Computed values

Co3S4 [Fd-3m], +1.5% uniaxial strain along [001] by r2SCAN -> volume 14.2 Å³/atom [experiment: unstrained Co3S4 (Fd-3m): volume = 14.91 Å³/atom (diffraction)]
rhombohedral Ge₂C₃ [R3m], -1% biaxial strain in the (0001) plane by GFN1-xTB (tight binding) -> volume 11.2 Å³/atom
rhombohedral ordered Mg₀.₂Zn₀.₈S [R3m] by PBE -> volume 20.8 Å³/atom
trigonal Sr₂TiMoTe₆ [P3̄m1] by MACE-MPA-0 (machine-learned potential) (remark: doubtful: it relaxed to a cell whose proportions differ from the given one's by over 8%) -> volume 31.2 Å³/atom
rhombohedral Sc₂InGaO₆ [R3], -1.5% biaxial strain in the (0001) plane by PBEsol -> volume 11.2 Å³/atom
tetragonal ordered PbTe₀.₅S₀.₅ [P4/mmm] by PBEsol -> volume 29.9 Å³/atom
monoclinic In₂AlGaO₆ [Cm], -0.8% biaxial strain in the (001) plane by PBEsol -> volume 11.2 Å³/atom
CuPt-ordered In₀.₅Al₀.₅P, -4.5% biaxial strain in the (0001) plane by PBEsol+D3(BJ) -> volume 20.9 Å³/atom
monoclinic GeSiN₂O [Cm] by PET-MAD-S 1.6 (machine-learned potential) -> volume 12.9 Å³/atom
epsilon-FeSi [P213] by SevenNet-l3i5 (machine-learned potential) -> volume 11.0 Å³/atom
T-La2CuO4 [I4/mmm], +2.4% biaxial strain in the (110) plane by PET-MAD-S 1.6 (machine-learned potential) -> volume 13.7 Å³/atom [experiment: unstrained La2CuO4 (Cmce): volume = 13.63 Å³/atom (diffraction)]
zinc-blende gallium(III) antimonide by PBE -> volume 30.0 Å³/atom